Computed values

HSE06 predicts that TlHfS2F (P21/m) has a V/N of 24.4 Å³ per atom. PBEsol gives Ca3Ga4Mg2 (C2/m) a V/N of 23.3 Å³ per atom. r²SCAN gives Au2PtY (I4/mmm) a V/N of 18.8 Å³ per atom. rVV10 predicts that Cr2STe5Ti (Cm) has a V/N of 26.0 Å³ per atom. r2SCAN+SOC gives Rh2Pt (P-3m1) a V/N of 14.3 Å³ per atom. PBEsol predicts that MgRh2Al (Fm-3m) has a V/N of 13.7 Å³ per atom. r²SCAN gives GaPd3 (P63/mmc) a V/N of 14.7 Å³ per atom. PBEsol gives Cu2HfS2Se (C2/m) a V/N of 19.2 Å³ per atom. PET-OMAD-S (machine-learned potential) gives LiRbSe2Zn (I-4m2) a V/N of 23.6 Å³ per atom. PBEsol gives β-boron trioxide (Cmc21) a V/N of 7.5 Å³ per atom. Measurements on B2O3 (P3121) find a volume of 9.05 Å³/atom (diffraction). optPBE-vdW predicts that Cs2KRbTe6 (Cm) has a V/N of 43.6 Å³ per atom. HSE06 gives As2CsKZn2 (P-3m1) a V/N of 29.0 Å³ per atom. r²SCAN gives AgPt2Zn2 (P4/mbm) a V/N of 15.5 Å³ per atom. r²SCAN predicts that cobalt aluminide (P3m1) has a V/N of 12.6 Å³ per atom. HSE06 predicts that AlAu6Pd (Fmmm) has a V/N of 16.8 Å³ per atom. SevenNet-0 (machine-learned potential) predicts that Ag2MnS4Si (I-42m) has a V/N of 21.7 Å³ per atom. PET-OMat-S (machine-learned potential) predicts that Bi3Mg2PSr4 (Cm) has a V/N of 34.3 Å³ per atom. rVV10 predicts that PdNb2Se6 (C2/m) has a V/N of 23.0 Å³ per atom. PBEsol gives Ag3BiTe4 (Pmn21) a V/N of 32.4 Å³ per atom. r2SCAN+D3(BJ) predicts that Pt2Se3Te (P1) has a V/N of 21.7 Å³ per atom. r²SCAN gives CrF4Na2 (P21/c) a V/N of 12.6 Å³ per atom. In experiments on CrF4Na2 (P21/c), the volume is 12.92 Å³/atom (diffraction). rVV10 predicts that InSb3S6 (P21/m) has a V/N of 26.0 Å³ per atom. PBEsol predicts that BeMg3Te4 (P-43m) has a V/N of 30.2 Å³ per atom. MACE-MPA-0+D3(BJ) (machine-learned potential) predicts that niobium oxide dibromide (C2) has a V/N of 22.8 Å³ per atom.